With PBE+U, we obtain for cubic MgFeNi4O8 (space group F-43m, cubic) a total magnetic moment per atom of 0.0 μB per atom.
With DFT (LDA), we obtain for orthorhombic TiSnS4 (space group Imma, orthorhombic) (+0.5% uniaxial strain along [001]) an E_strain of 0.077 meV/atom and a uniaxial stress (+ tensile, − compressive) of 0.249 GPa.
With r²SCAN+rVV10, we obtain for monoclinic HfTi2GeO8 (space group Pm, monoclinic) a cell volume per atom of 17 Å³/atom.
With MACE-MPA-0 (machine-learned potential), we obtain for monoclinic TaNb4As5 (space group C2/m, monoclinic) an E_f of -0.3 eV per atom.
With DFT-PBEsol, we obtain for orthorhombic Sc2InGaN4 (space group Pmm2, orthorhombic) (remark: without LO-TO splitting) a highest-frequency Γ mode without LO–TO splitting of 627 cm^-1.
Calculations on alpha-sodium metavanadate (-2% biaxial strain in the (001) plane) with DFT-PBE yield an a-axis lattice constant of 10.61 Å, a cell parameter along the b axis of 9.592 Å, a cell parameter along the c axis of 5.994 Å, a ρ_calc of 2.815 g/cm3, a mean NN distance of 1.825 Å and a shortest Na–neighbor distance in the first coordination shell of 2.328 Å. When NaVO3 (C2/c) is measured, a = 10.543, b = 9.458, c = 5.876 Å (powder XRD, on the paper's own axes). When unstrained NaVO3 (α, monoclinic, C2/c) is measured, the density is 2.91 g/cm³ (single crystal, calculated from measured cell, X-ray density).
With DFT-PBEsol, we obtain for trigonal MgHgO2 (space group P3m1, trigonal) a bulk modulus B of 100 GPa.
With DFT-r2SCAN, we obtain for KCaHfNbO6 (space group F-43m) an average electron effective mass of 0.52 m_e.
Calculations on orthorhombic GeSi2O6 (space group C222, orthorhombic) with DFT-r2SCAN (remark: doubtful) yield a harmonic average of the effective mass of holes over crystal directions of 3.073 m_e.
With DFT-PBEsol, we obtain for cubic Ag3Zn (space group Pm-3m, cubic) a bulk modulus B of 116 GPa.
Calculations on trigonal TiPBr (space group P3m1, trigonal) with PBE+D3(BJ) (remark: doubtful) yield an average electron effective mass of 1.08 m_e.
With DFT-PBEsol, we obtain for orthorhombic GaAlPSb (space group Pmm2, orthorhombic) an a-axis lattice constant of 4.090 Å, a cell parameter along the b axis of 4.095 Å, a cell parameter along the c axis of 5.811 Å, a ρ_calc of 4.255 g/cm3 and a mean NN distance of 2.463 Å.